Computed values

Compound; Space group; Method; Equilibrium volume V0 from ML force field relaxation only (no DFT relaxation) [Å³ per atom]; E_f (MLIP energy and geometry, not DFT-relaxed) [eV per atom]; ML-potential decomposition energy (negative if stable, structure relaxed by the potential and not by DFT) [meV atom⁻¹]; lab value
Li₆OF₄; C2/m; a learned potential, on a structure that the potential relaxed and DFT didn't; 9.15; -2.801; 112; -
Sr₂GeN₂; Imm2; a learned potential, on a structure that the potential relaxed and DFT didn't; 19.46; -0.594; 172; Sr2GeN2 (P42/mbc): volume = 18.74 Å³/atom (diffraction)
LiRuZnGe; F4̄3m; a learned potential, on a structure that the potential relaxed and DFT didn't; 13.31; -0.223; 71; -
LiInSn; F-43m; a learned potential, on a structure that the potential relaxed and DFT didn't; 24.43; -0.268; -31; volume = 24.80 Å³/atom (diffraction)
TiZnSi; P4/nmm; a learned potential, on a structure that the potential relaxed and DFT didn't; 14.65; -0.350; 122; -
Na2CrSe2; Ibam; a learned potential, on a structure that the potential relaxed and DFT didn't; 23.98; -0.915; 131; -
Fe14B5; I4/mcm; a learned potential, on a structure that the potential relaxed and DFT didn't; 9.90; -0.078; 105; -
LaAlF₆; Pnma; a learned potential, on a structure that the potential relaxed and DFT didn't; 13.36; -4.108; 104; -